Computed values

Ti$_{3}$VGa$_{2}$ (space group Cmmm, #65) by r²SCAN → per-atom electron population of the occupied Ga(4p) states 2.6, centroid of the occupied Ga 4p PDOS (E$_{F}$ = 0) -2.60 eV
CeRuGe$_{3}$ (space group Pm-3n, #223) by r²SCAN → shortest Ru–Ge bond length 2.52 angstrom, shortest Ce–Ge bond length 3.08 angstrom
AgIr3O9 (space group P21/m) by r²SCAN → average Ag Bader charge 0.98 e, average Ir Bader charge 2.18 e, average O Bader charge -0.84 e
Na4FeO4 (space group P-1) by r²SCAN → m*$_{DOS}$ (electrons) 8.0 m0, N$_{c}$ at 300 K 5.6e+20 cm^-3, energy distance to the next-lowest conduction band with the same spin orientation 0.01 eV, m$_{h}$ 4.4 m0, m$_{dh}$* 8.2 m0, hole effective density of states (Nv) at 300 K 5.9e+20 cm^-3
SrW$_{2}$O$_{6}$ (space group C2/m, #12) by r2SCAN+U (remark: One compound that might be among its lowest competing phases, W8O21 (from the Materials Project, space group Pbam, with 116 atoms in its primitive cell), went uncalculated, so the energy above the hull may be too low) → E_above_hull 80 meV atom⁻¹
ReMnIr$_{6}$ (space group P4/mmm, #123) by r²SCAN → heat of formation -0.24 eV/atom
C$_{7}$H$_{8}$N$_{2}$O$_{2}$ (space group P-1, #2) by r2SCAN+rVV10 → heat of formation -0.18 eV/atom
Pr$_{5}$Co$_{2}$B$_{6}$ (space group R-3m, #166) by r²SCAN → interband imaginary permittivity ε″ at 0.5 eV 15, interband imaginary permittivity ε″ at 0.75 eV 24, interband imaginary permittivity ε″ at 1 eV 24, interband imaginary permittivity ε″ at 1.25 eV 22, interband imaginary permittivity ε″ at 1.5 eV 25, interband imaginary permittivity ε″ at 2 eV 28